First-principles data

Crystal; Symmetry; System; Theory; Remark; Result; lab value
NaMgAs; P4/nmm; -1% uniaxial strain along [100]; GGA-PBEsol; -; volume 22.6 Å³ per atom; unstrained NaMgAs (P4/nmm): volume = 23.26 Å³/atom (diffraction)
orthorhombic niobium disilicide (NbSi2); Cmcm, no. 63; -; vdW-DF; -; density of states within about 0.2 eV of the Fermi level 0.437 states/eV per atom; -
trigonal lanthanum scandate (LaScO3); P3m1, no. 156; -; DFT-LDA; -; mean electron effective mass 1.01 electron masses; -
orthorhombic C2TaTi; Pmmn, no. 59; -; r²SCAN; -; "lattice constant a 3.113 Å; lattice constant b 4.406 Å; lattice constant c 6.212 Å; density 9.856 g/cm³; mean distance to the nearest neighbour 2.185 Å; shortest distance from Ta to its first shell of neighbours 2.190 Å"; -
orthorhombic B3N4Sb; Pmm2, no. 25; in the unit cell of AlB3N4; rev-vdW-DF2; -; "mean distance to the nearest neighbour 1.492 Å; mean distance from the Sb site to its 3 nearest neighbours 1.825 Å"; -
gallium nitride (GaN); -; (0001) in-plane biaxial strain of +0.5%; HSE06@PBE; -; calculated smallest direct gap 3.169 eV; unstrained GaN (wurtzite, P63mc): band gap = 3.4 eV (optical)
wurtzite indium phosphide; -; -; PET-OMat-S+D3(BJ) (machine-learned potential); -; "shear modulus (Hill average) 31.23 GPa; Young's modulus (Hill average) 80.51 GPa; elastic constant C11 107.9 GPa; elastic constant C12 47.83 GPa; elastic constant C13 33.20 GPa; elastic constant C33 128.2 GPa"; "InP (F-43m): shear modulus = 33 GPa; InP (zincblende, F-43m): Young's modulus = 93.8 GPa (isotropic polycrystal average)"
TeMoO6; P4/mbm; at 10 GPa; r²SCAN; doubtful; mean electron effective mass 0.19 electron masses; -
CdSnSeTe; P3m1; -; DFT-LDA; -; formation energy -0.24 eV per atom; -
tetragonal CaO6SrZr2; P4/mmm, no. 123; at 20 GPa; HSE06@PBE; -; calculated smallest direct gap 5.633 eV; -
tetragonal FeLa2O6Sc; P4/mmm, no. 123; -; GGA-PBEsol; -; "density of states within about 0.2 eV of the Fermi level 0.391 states/eV per atom; spin polarisation near the Fermi level -78.01 %; largest spin moment on one atom 1.903 μB"; -
cubic Ag3Bi; Pm-3m, no. 221; -; SevenNet-l3i5 (machine-learned potential); -; lowest optical phonon at the zone centre (negative if imaginary) 43.69 cm⁻¹; -
cubic sodium silicide (NaSi); Pm-3m, no. 221; -; r²SCAN; doubtful: it includes the strain energy of another functional's geometry; energy relative to the C2/c structure 541.8 meV/atom; -
cubic cobalt ferrite (CoFe2O4); Fd-3m, no. 227; (001) in-plane biaxial strain of -3%; r²SCAN; -; net magnetic moment 1.86 μB per atom; unstrained CoFe2O4 (inverse spinel, Fd-3m): saturation moment per atom = 0.529 μB (extrapolated to 0 K)
In2Al2Sb3As; R3m; -; PBE+D3; doubtful: it includes the strain energy of another functional's geometry; formation energy -0.16 eV per atom; -
YAl2Si2; P-3m1; -; GGA-PBEsol; -; lowest optical phonon at the zone centre (negative if imaginary) 151.4 cm⁻¹; -
W2Se3S; -; sheet, +1% uniaxial strain along a shortest lattice vector; GFN1-xTB (tight binding); -; "hole mass (harmonic mean over directions) 0.768 m_e; energy relative to the unstrained cell 1.010 meV/atom; uniaxial stress, positive in tension 1.036 N/m"; -
SnSiO4; P2; -; r2SCAN0; -; calculated smallest direct gap 5.699 eV; -
AgF; Fm-3m; on the lattice of NaF; DFT-LDA; -; mean Fermi velocity 2.380 10⁵ m/s; -
Ti2HfCN2; Imm2; -; GGA-PBEsol; -; longest distance from Ti to its first shell of neighbours 2.211 Å; -
cubic LiNaO8V4; F-43m, no. 216; in the unit cell of NaLiTi4O8; AM05; -; "density of states within about 0.4 eV of the Fermi level 0.759 states/eV per atom; spin polarisation near the Fermi level 89.86 %; largest spin moment on one atom 1.436 μB"; -
cubic FeOs2Sn; Fm-3m, no. 225; -; PET-OMat-S (machine-learned potential); -; bulk modulus 222 GPa; -
rhombohedral MgO2Zn; R-3m, no. 166; under uniaxial strain of +1.2% in the [0001] direction; DFT-LDA; -; hole mass (harmonic mean over directions) 1.074 m_e; -
YScAlN3; P3m1; -1.6% biaxial strain in the (10-10) plane; PET-MAD-S 1.6 (machine-learned potential); -; volume 11.1 Å³ per atom; -
tetragonal NbO6Sr2Ti; P4/mmm, no. 123; at 8 GPa; GGA-PBEsol; -; change in volume -3.882 %; -
Pb2SSe; R-3m; -; PET-OMAD-S (machine-learned potential); -; formation energy -0.54 eV per atom; -
Bi2GeS2Te2; -; ultrathin sheet; HSE06@PBE; -; calculated smallest direct gap 0.788 eV; -
orthorhombic N5NbTi2Zr2; Immm, no. 71; (100) in-plane biaxial strain of -1.5%; r²SCAN; -; "longest distance from Zr to its first shell of neighbours 2.288 Å; strain normal to the (100) plane 1.196 %"; -
monoclinic B2HfTi; P21/m, no. 11; -; AM05; doubtful: it includes the strain energy of another functional's geometry; formation energy -0.79 eV per atom; -
Ba2LaCu3O7; Pmmm; -; GGA-PBEsol; doubtful; density of states within about 0.4 eV of the Fermi level 0.405 states/eV per atom; -
orthorhombic Cl4CoLi2; Cmmm, no. 65; (001) in-plane biaxial strain of -4.5%; GGA-PBE; doubtful; mean electron effective mass 6.99 electron masses; -
hexagonal MoRu; P-6m2, no. 187; (0001) in-plane biaxial strain of -2.4%; GGA-PBEsol; -; "density of states within about 0.2 eV of the Fermi level 0.789 states/eV per atom; mean Fermi velocity 5.786 10⁵ m/s; energy relative to the unstrained cell 35.69 meV/atom; mean in-plane stress, positive in tension -17.26 GPa"; -